DFT results

When Pd2Tl3 (P-3m1, No. 164) is calculated with TM, the mean density of states in a window of roughly ±0.2 eV centred on EF is 0.296 states/eV per atom.

We ran BEEF-vdW on AlBN2 (Pmn2_1, No. 31) (-1% biaxial strain parallel to (001)) and found that its volume is 8.1 Å^3/atom.

When BiSBr (P2_1/m, No. 11) (+1.6% biaxial strain parallel to (100)) is calculated with HSE06+D3 (remark: without LO-TO splitting), the maximum zone-center phonon frequency (no LO-TO splitting) is 287 cm^-1. Experiment gives BiSBr (Pnma) a highest zone-centre phonon of 287 cm⁻¹ (at room temperature, by Raman spectroscopy, on crystals).

We ran GFN1-xTB (tight binding) on Sn2GeSi (R3m, No. 160) and found that its lowest zone-center optical phonon frequency (negative if imaginary) is 27.25 cm^-1.

We ran DFT (PBEsol) on Ti2InSb3 (P-4m2) and found that its mean density of states in a window of roughly ±0.2 eV centred on EF is 0.546 states/eV per atom, its isotropic shear modulus μ (Hill approximation) is 58.87 GPa, its isotropic Young's modulus in the Voigt–Reuss–Hill (VRH) scheme is 146.1 GPa, its elastic tensor component C11 is 161.9 GPa, its elastic tensor component C12 is 72.11 GPa and its elastic tensor component C13 is 49.24 GPa.

When Mg3ZnSeTe3 (Cm, No. 8) (+0.75% biaxial strain parallel to (100)) is calculated with PET-OMAD-S (machine-learned potential) (remark: without LO-TO splitting), the maximum zone-center phonon frequency (no LO-TO splitting) is 282 cm^-1.

When Al3P2As (P3m1) (at 2 GPa) is calculated with hybrid DFT (HSE06), the calculated E_gap is 2.00 eV.

We ran mBJ on GeS2 (P3_121, No. 152) (ε_biax = +1.5% in the (0001) plane, all other strains zero) and found that its calculated lowest direct bandgap is 2.757 eV.

When HgGa4P4Te (R3m) (-2.4% biaxial strain in the (0001) plane) is calculated with r²SCAN+rVV10, the volume is 21.6 Å^3/atom.

When Pd5Sn (C2/m, No. 12) is calculated with PET-OMat-S (machine-learned potential), the isotropic shear modulus μ (Hill approximation) is 39.51 GPa, the isotropic Young's modulus in the Voigt–Reuss–Hill (VRH) scheme is 109.1 GPa, the Poisson's ratio from the Hill-averaged bulk and shear moduli is 0.381, the speed of sound (longitudinal, polycrystalline) is 4.274 km s⁻¹, the transverse acoustic velocity vT in polycrystalline form is 1.875 km s⁻¹ and the elastic Debye temperature θD is 250.0 K.

When Bi2O2Se (I4/mmm) (at 5 GPa) is calculated with DFT (PBEsol), the bulk modulus B is 112 GPa.

We ran HISS on Cs3TaSe2Po2 (Fmm2, No. 42) and found that its calculated lowest direct bandgap is 2.570 eV.

We ran DFT (r2SCAN) on GaAl2P3 (P3m1) (-2.4% uniaxial strain along [0001]) and found that its elastic strain energy is 6.347 meV atom⁻¹ and its uniaxial stress (+ tensile, − compressive) is -4.034 GPa.

We ran PET-OMat-S+D3(BJ) (machine-learned potential) on Ga2MoWO8F2 (P-4m2, No. 115) (+1.6% uniaxial strain parallel to [100]) (remark: without LO-TO splitting) and found that its maximum zone-center phonon frequency (no LO-TO splitting) is 954 cm^-1.

We ran HISS+SOC on BaCaMg2 (C2/m, No. 12) and found that its calculated E_gap is 0.00 eV.

When NbWSe2Te2 (P3m1, No. 156) is calculated with DFT (LDA) (remark: doubtful: it includes the strain energy of another functional's geometry), the formation energy is -0.45 eV per atom.

We ran vdW-DF-C09 on Zr3NiAuCuAl3 (P-6, No. 174) and found that its volume is 16.8 Å^3/atom.

We ran DFT (PBEsol) on NaCaP (P-62m) and found that its elastic Debye temperature θD is 440.6 K.

When KAlS2 (I-42d, No. 122) is calculated with DFT (LDA), the volume is 23.3 Å^3/atom.

We ran DFT (r2SCAN) on AgCNS (R3m, No. 160) (+1% uniaxial strain parallel to [1-100]) and found that its mean transverse strain ε_trans is -0.413 %.

We ran optPBE-vdW on Nb2SiGeSe2 (P-4m2, No. 115) and found that its volume is 19.6 Å^3/atom.

When WMoRu5Cu (Amm2) is calculated with SevenNet-0 (machine-learned potential), the volume is 14.3 Å^3/atom.

We ran PET-OMAD-S (machine-learned potential) on InGa4P3As2 (Imm2) (remark: without LO-TO splitting) and found that its maximum zone-center phonon frequency (no LO-TO splitting) is 360 cm^-1.

We ran DFT (r2SCAN) on MgIrNi2C (P4/mmm, No. 123) and found that its c-axis resistivity–mean free path product is 10.11 10⁻¹⁶ Ω m².